Simulation summary

At the r2SCAN with the coupling to phonons level, rock-salt ZrAs shows an electronic heat capacity coefficient γel (r2SCAN functional) of 4.57 mJ/(mol K²).
According to r2SCAN+rVV10, BNH2 (space group R3m) has a density ρ of 1.82 g/cc, a ΔE vs. competing phases of 39 meV atom⁻¹ and a cohesive energy of the solid of 4.61 eV per atom. Experimentally, BNH2 (tetragonal, P41212) has a density of 1.115 g/cm³ (115 K, calculated from lattice parameters).
At the r2SCAN+rVV10 level, the copper telluride CuTe (space group F-43m) shows a minimum plasma frequency over polarization directions of 6.00 eV, a flat-surface solar absorptance of 27 %, a −Re(ε)/Im(ε) at a wavelength of 633 nm of 4.28, an optical reflectance for 633 nm light of 85 %, a visible light transmittance of a film 10 nm thick of 85 % and a ΔR between polarizations at 633 nm of 0 points.
At the HSE06+D3 level, Sc3AsSe2I2 (space group Immm) shows a calculated smallest direct gap of 1.09 eV, a density ρ of 4.94 g/cc and a ΔE vs. competing phases of 24 meV atom⁻¹.
At the r2SCAN with spin-orbit coupling level, the barium lanthanum indium telluride BaLaInTe3 (space group Imm2) shows a r²SCAN conduction-band-edge Rashba constant of 0.05 eV Å, a proportion of conduction band edge spin polarization along one axis, r2SCAN meta-GGA of 67 %, an overall single-axis fraction of the CBM spin texture (r2SCAN) of 48 % and a r2SCAN VBM valley splitting of 0.000 meV.
According to r2SCAN meta-GGA, MnBe3 (space group P63/mmc) has a heat of formation of -0.10 eV per atom.
At the anisotropic Eliashberg theory in PBEsol level, ThIrP (space group P3m1) shows a superconducting critical temperature Tc (anisotropic Migdal–Eliashberg) of 1.0 K.
According to r2SCAN+rVV10, austinite CaZn(AsO4)(OH) has a calculated bandgap of 3.44 eV.
At the GGA-PBEsol level, Ge3N4 (space group I-43d) shows a hole effective mass in the heaviest direction of 1.84 m0, a DOS effective mass md* for holes of 23.38 m0, a splitting between the top two valence bands at the VBM of 0.62 eV and a minimum VB1–VB2 splitting over states near the VBM of 0.00 eV.
According to PET-MAD, harmonic (on a structure that the potential relaxed and DFT didn't), the thallium gallium tin selenide TlGaSn2Se6 (space group P1) (element: Tl) has a lowest zone-center optical phonon frequency (MLIP, imaginary shown as negative) of 16 1/cm, a highest zone-centre mode wavenumber from an ML force field neglecting LO/TO splitting of 251 1/cm, a MLIP-predicted frequency of the softest cell-doubling mode (negative for an unstable mode) of 11 1/cm, a most negative phonon frequency (MLIP, 0 if no imaginary modes) of 0 1/cm, an upper limit of the phonon spectrum predicted by an ML potential of 258 1/cm and an average phonon frequency from a machine-learning interatomic potential of 126 1/cm.
At the r2SCAN meta-GGA level, CaIrGeSi2 (space group I4mm) shows a mean atomic volume of 18.0 Å3/atom.
According to an independent-particle absorption spectrum (r2SCAN, shifted to HSE06's gap), Al3AsS3 (space group Pmm2) (gap: HSE06, wavelength: 589, thickness: 500) has a calculated blueshift of the optical absorption onset from the electronic band gap of 1.00 eV, a refractive index at a wavelength of 589 nm of 2.39 and a birefringence (λ = 589 nm) of 0.017.
At the r2SCAN meta-GGA level, Sr2Mg14Cd3 (space group R-3m) shows a mean atomic volume of 24.7 Å3/atom.
According to an optimally tuned hybrid (PBE-based), BaAg2S2 (space group I41/amd) has an optimally tuned αSR of 30.4 % and a spread of the Wannier function used for tuning of 2.49 Å².
According to HSE06+D3, the scandium iodide ScI3 (space group R-3) has a calculated bandgap of 2.87 eV.
At the r2SCAN+rVV10 level, P4O7S (space group P2_1/m) shows a mean atomic volume of 13.6 Å3/atom.
At the r2SCAN meta-GGA level, the strontium beryllium phosphide Sr2Be5P7 (space group P-4m2) shows a heat of formation of -0.51 eV per atom.
At the GW (G₀W₀@r2SCAN) level, GeAsSe (space group C2/m) (start: r²SCAN) shows a calculated bandgap of 1.75 eV.
According to r2SCAN+rVV10, BaTeO3 (space group R3m) has a hole effective mass in the heaviest direction of 1.67 m0, a splitting between the top two valence bands at the VBM of 1.78 eV, a minimum interband spacing to the next-higher band over near-edge electron states of 0.00 eV and a minimum VB1–VB2 splitting over states near the VBM of 1.66 eV.
At the r2SCAN, with a core hole level, the thorium rhodium phosphide ThRhP (space group P6_3/mmc) (element: Rh) shows a mean Rh 3d5/2 core-level binding energy from core-hole calculations of 307.32 eV and a span of 3d5/2 XPS binding energies over all rhodium sites of 0.00 eV.
At the r2SCAN meta-GGA level, ZrZnIn2 (space group P4/mmm) shows a heat of formation of -0.35 eV per atom.
According to r2SCAN meta-GGA, NbC (space group R-3m) has a heat of formation of -0.45 eV per atom. When NbC (Fm-3m) is measured, the formation enthalpy is -140.4 kJ/mol (298 K).
At the r2SCAN meta-GGA level, intermetallic Ag3In (space group P6_3/mmc) shows a heat of formation of -0.05 eV per atom.
According to r2SCAN meta-GGA, the sodium platinum phosphide NaPtP (space group P2_13) has a density ρ of 6.81 g/cc, a ΔE vs. competing phases of -11 meV atom⁻¹, a cohesive energy of the solid of 4.10 eV per atom and a density of states at the Fermi energy of 0.17 per eV per atom.
According to Boltzmann equation in PET-MAD, on a structure that the potential relaxed and DFT didn't, the lithium rhodium fluoride LiRhF4 (space group Cmmm) (temperature: 300) has an average lattice thermal conductivity at 300 K from the Boltzmann transport equation with a machine-learned potential of 10.05 W/(m·K), a phonon thermal conductivity in the direction of highest conductivity at 300 K from Boltzmann transport calculations with an ML potential of 20.98 W/(m·K), a lowest principal lattice thermal conductivity (LTC) at 300 K from a phonon BTE calculation with a machine learning potential (MLP) of 2.02 W/(m·K), an anisotropy factor κ_lat(max)/κ_lat(min) at T = 300 K from the BTE with MLIP force constants of 10.40, a mean phonon thermal conductivity κph at 300 K for isotopically pure material (Boltzmann transport, machine-learned force field) of 10.07 W/(m·K) and an average phonon broadening relative to mode frequency at 300 K from the BTE with a machine-learning force field of 3.3 %.
According to r2SCAN+rVV10, NaCaTa2O6 (space group Amm2) has a mean atomic volume of 11.5 Å3/atom.
According to GGA-PBEsol, V7Pt (space group Pm-3) has a 300 K nanowire resistivity for a square cross section 8 nm on a side of 66.9 uOhm cm.
According to HSE06 hybrid DFT, the tin sulfide SnS (space group Pnma) has a calculated smallest direct gap of 0.98 eV. In the lab, SnS (Pnma) shows a smallest direct gap of 1.29 eV (orthorhombic layered Pmcn, 300 K, polarised photoluminescence).
According to r2SCAN meta-GGA, Bi2Sb2Te3 (space group R-3m) (temperature: 300, doping: 20) has an electron m*_cond at n = 10²⁰ cm⁻³ and 300 K of 0.14 m0, an n-type Fermi surface complexity factor Nv*K* at 10²⁰ cm⁻³ and 300 K of 19.5, a maximum n-type power factor along the best axis at 300 K (τ = 10 fs) of 34.9 μW/(cm K²), an inertial (conductivity) effective mass at 300 K with 10²⁰ holes/cm³ of 0.16 m0, a Nv*K* for holes (p = 10²⁰ cm⁻³, T = 300 K) of 7.7 and a doping-optimized p-type power factor along the most favorable axis at 300 K for a 10 fs scattering time of 12.7 μW/(cm K²).
According to r2SCAN+rVV10, intermetallic Ti3Mo3Al2 (space group R32) has a transport spin polarisation Pt (negative for minority spin) of 5 %, a vF of 2.13 10⁵ m/s, a minimum plasma energy ħω_p over all directions of 2.59 eV, an electron mean free path–resistivity product λρ_0 of 15.9 10⁻¹⁶ Ω m², a ρλ along the best axis of 12.9 10⁻¹⁶ Ω m² and a (ρλ)_max (worst axis) of 17.9 10⁻¹⁶ Ω m².
At the r2SCAN+rVV10 level, K2PdO2 (space group Immm) shows a density ρ of 4.56 g/cc, a ΔE vs. competing phases of -88 meV atom⁻¹ and a cohesive energy of the solid of 3.63 eV per atom. In the lab, K2PdO2 (Immm) shows a density of 4.436 g/cm³ (X-ray density, X-ray diffraction).
According to r2SCAN, for the best-conducting or the mean polarisation, Sr3MnN3 (space group P63/m) (wavelength: 800, thickness: 10) has a lowest plasmon resonance energy (max-conductivity or avg. polarization) of 1.07 eV and a photon energy at which the interband ε2 reaches 1 for the best-conducting or the mean polarization of 0.54 eV.